DFT results

Ba2C2Te (space group C2/m, No. 12) / DFT (r2SCAN) / min. optical phonon freq. at Γ (imag. as negative) 68.15 cm⁻¹
RbLaF4 (space group P4/mmm, No. 123) / PET-MAD-S 1.6 (machine-learned potential) / min. optical phonon freq. at Γ (imag. as negative) 91.57 cm⁻¹ / orientation-averaged phonon thermal conductivity at room temperature 3.855 W m-1 K-1 / lattice contribution to the thermal conductivity normal to the c axis at room temperature 4.483 W m-1 K-1 / c-axis phonon thermal conductivity κph at room temperature 2.600 W m-1 K-1 / orientation-averaged phonon thermal conductivity at room temperature for isotopically pure material 3.860 W m-1 K-1
chalcopyrite CuAlS2, ε_biax = +3% in the (110) plane / PET-OMAD-S (machine-learned potential) / min. optical phonon freq. at Γ (imag. as negative) 74.43 cm⁻¹
PbO2 (space group I4/m, No. 87), uniaxially strained by -3% along [110] / DFT (PBEsol) / min. optical phonon freq. at Γ (imag. as negative) 45.76 cm⁻¹
YSbO3 (space group R3m, No. 160), at 1.5 GPa / DFT (r2SCAN) / min. optical phonon freq. at Γ (imag. as negative) 148.4 cm⁻¹ / direction-averaged optical dielectric constant 3.764 / direction-averaged n(0) 1.940 / birefringence Δn (ne − no) -0.072
TiPtCu2 (space group P4/mmm, No. 123), with the lattice vectors of HfPtCu2 / hybrid DFT (HSE06) / min. optical phonon freq. at Γ (imag. as negative) 94.64 cm⁻¹
Ba2Pt2Zn (space group Immm, No. 71) / PET-OMat-S (machine-learned potential) / min. optical phonon freq. at Γ (imag. as negative) 64.62 cm⁻¹
MgZrNi2 (space group Fm-3m, No. 225), sheared by +2.25% between the [001] and [110] axes / EAM (force field) / min. optical phonon freq. at Γ (imag. as negative) 161.2 cm⁻¹
Ta6Nb (space group R-3, No. 148) / DFT (PBEsol) / min. optical phonon freq. at Γ (imag. as negative) 85.42 cm⁻¹
delta′-NbN (space group P63/mmc), -0.8% uniaxial strain along [0001] / DFT (PBEsol) / min. optical phonon freq. at Γ (imag. as negative) 177.5 cm⁻¹ / phonon-limited in-plane resistivity ρab at room temperature 15.02 μΩ-cm / ρc (phonon-limited, 300 K) 12.07 μΩ-cm / λe-ph 0.190 / electronic mean free path at room temperature 15.50 nm; vs observed: unstrained NbN (Fm-3m): electron–phonon coupling constant = 0.906 (by McMillan's formula); unstrained NbN (phase not stated): resistivity = 78 μΩ cm, resistivity = 58 μΩ cm
Cd2Zn3S2Se3 (space group R3m, No. 160), ε_biax = +2% in the (11-20) plane / DFT (PBEsol) / min. optical phonon freq. at Γ (imag. as negative) 30.95 cm⁻¹
LiTiIrSn (space group F-43m, No. 216), with the lattice vectors of LiHfIrSn / AM05 / min. optical phonon freq. at Γ (imag. as negative) 145.2 cm⁻¹ / direction-averaged optical dielectric constant 20.55 / direction-averaged n(0) 4.533 / birefringence Δn (ne − no) 0.000
Hf2TiSe6 (space group C2/m, No. 12) / r²SCAN+rVV10 (remark: doubtful) / min. optical phonon freq. at Γ (imag. as negative) -56.45 cm⁻¹
Ti2Rh4SiGe (space group Cmmm) / PET-OMat-S (machine-learned potential) / min. optical phonon freq. at Γ (imag. as negative) -34.05 cm⁻¹
CdBiSbTe (space group R3m) / PET-OMat-S (machine-learned potential) / min. optical phonon freq. at Γ (imag. as negative) 21.73 cm⁻¹
IrC (space group P6_3/mmc, No. 194), with the lattice vectors of IrB / MACE-MPA-0 (machine-learned potential) / min. optical phonon freq. at Γ (imag. as negative) -802.0 cm⁻¹